{"compound": "InAl2P3", "space_group": "Cmc21", "method": "GLLB-SC", "remark": "doubtful", "effective mass of electrons [m0]": 0.36}
{"compound": "TiWAl₆", "space_group": "C2/m", "system": "uniaxial [010] strain of +3%, laterally clamped", "method": "PBEsol", "density of states within about 0.2 eV of the Fermi energy [states/eV per atom]": 0.354, "total energy per atom referenced to zero strain [meV atom⁻¹]": 9.532, "σ (uniaxial, tension positive) [GPa]": 6.522}
{"compound": "Suzuki phase Na₆CdCl₈", "method": "LDA", "effective mass of electrons [m0]": 0.44}
{"compound": "2H-WSe₂", "space_group": "P6₃/mmc", "method": "rev-vdW-DF2", "cell parameter a [angstrom]": 3.302, "lattice parameter c [angstrom]": 13.11, "theoretical density [g/cm³]": 9.171, "average distance from each atom to its closest neighbor [angstrom]": 2.544, "minimum first-shell distance around Se [angstrom]": 2.544, "maximum first-shell Se–neighbour separation r_max [angstrom]": 2.544, "observed": "a = 3.286 Å (2H), density 9.2 g/cm³ (hexagonal, 298 K)"}
{"compound": "MgCu₃O₄", "space_group": "P3m1", "method": "PBEsol", "theoretical density [g/cm³]": 5.123, "average distance from each atom to its closest neighbor [angstrom]": 1.925, "cell parameter a [angstrom]": 3.163, "lattice parameter c [angstrom]": 20.88, "⟨d⟩ from the Cu site to its 4 NNs [angstrom]": 1.943}
{"compound": "TiMoTe4", "space_group": "C2/m", "system": "+2% uniaxial strain along [010], other dimensions held", "method": "rev-vdW-DF2", "average distance from each atom to its closest neighbor [angstrom]": 2.756, "minimum first-shell distance around Ti [angstrom]": 2.766, "maximum first-shell Ti–neighbour separation r_max [angstrom]": 2.787}
{"compound": "TaZr₂W₄Al", "space_group": "P4/mmm", "method": "PBE", "density of states within about 0.2 eV of the Fermi energy [states/eV per atom]": 1.048}
{"compound": "Ba₂TiSnO₆", "space_group": "P4/mmm", "system": "uniaxial [001] strain of +3%, laterally clamped", "method": "PBE", "total energy per atom referenced to zero strain [meV atom⁻¹]": 8.760, "σ (uniaxial, tension positive) [GPa]": 6.607}
{"compound": "TiCu", "space_group": "P63/mmc", "method": "r²SCAN", "remark": "doubtful; without LO-TO splitting", "ω_max(Γ) [cm⁻¹]": 321}
{"compound": "GeSi₂C₃", "space_group": "P3m1", "method": "PBE", "remark": "doubtful: it includes the strain energy of another functional's geometry", "E_form [eV atom⁻¹]": 0.89}
{"compound": "MnSiCO", "space_group": "Cm", "system": "ε_biax = +0.75% in the (001) plane", "method": "PBE", "effective mass of electrons [m0]": 1.64}
{"compound": "δ-WN", "method": "SCAN", "density of states within about 0.2 eV of the Fermi energy [states/eV per atom]": 0.486, "Fermi velocity averaged over the Fermi surface [10⁵ m/s]": 7.400}
{"compound": "NaAuZnO₂", "space_group": "I4mm", "system": "external pressure of 7.5 GPa", "method": "PBEsol", "V/N [Å3/atom]": 12.9}
{"compound": "Janus SnSSe", "method": "HSE06@PBE", "computed electronic band gap [eV]": 1.40, "observed": "SnSSe (alloy, P-3m1): band gap 1.59 eV (nanostructure, diffuse reflectance)"}
{"compound": "ordered Ga₀.₂₅Al₀.₇₅N", "space_group": "Cm", "system": "ε_biax = +0.5% in the (001) plane", "method": "PBEsol", "maximum first-shell Ga–neighbour separation r_max [angstrom]": 1.957, "relative change in the (001) interplanar spacing [%]": -0.357}
{"compound": "ZrTiSi2", "space_group": "Pmn21", "method": "PBEsol", "maximum first-shell Si–neighbour separation r_max [angstrom]": 2.920}
{"compound": "Hf3Ti2N5", "space_group": "R-3m", "system": "-1% uniaxial strain along [0001]", "method": "PBEsol", "mean ε_trans [%]": 0.297}
{"compound": "FeCo₂Te₄", "space_group": "C2/m", "system": "external pressure of 2.5 GPa", "method": "PBE", "magnetization M [Bohr magnetons per atom]": 0.16}
{"compound": "PdAuSn₈", "space_group": "C222", "system": "ε_biax = -3% in the (100) plane", "method": "r²SCAN", "maximum first-shell Pd–neighbour separation r_max [angstrom]": 2.806, "relative change in the (100) interplanar spacing [%]": 3.227}
{"compound": "ordered Hf₀.₂₅Ti₀.₇₅O₂", "space_group": "C222", "system": "uniaxial [100] strain of +2.25%, laterally clamped", "method": "LDA", "total energy per atom referenced to zero strain [meV atom⁻¹]": 5.821, "σ (uniaxial, tension positive) [GPa]": 6.957}
{"compound": "Sr₂RuTiO₆", "space_group": "P4/mmm", "system": "ε_biax = +1.6% in the (001) plane", "method": "PBE", "remark": "doubtful", "magnetization M [Bohr magnetons per atom]": 0.07}
{"compound": "SbAl2NP2", "space_group": "I-4m2", "method": "r²SCAN", "remark": "doubtful", "density of states within about 0.2 eV of the Fermi energy [states/eV per atom]": 0.212}
{"compound": "tetragonal BiOBr", "space_group": "P4/nmm", "system": "+0.75% uniaxial strain along [100]", "method": "r2SCAN+D4", "computed electronic band gap [eV]": 2.52, "observed": "unstrained BiOBr (matlockite (PbFCl type), P4/nmm): band gap 2.8 eV (approximate)"}
{"compound": "FePd₃Cu₃Al", "space_group": "P-4m2", "method": "PBEsol", "theoretical density [g/cm³]": 9.451, "average distance from each atom to its closest neighbor [angstrom]": 2.608, "cell parameter a [angstrom]": 3.701, "lattice parameter c [angstrom]": 7.602, "⟨d⟩ from the Cu site to its 12 NNs [angstrom]": 2.633}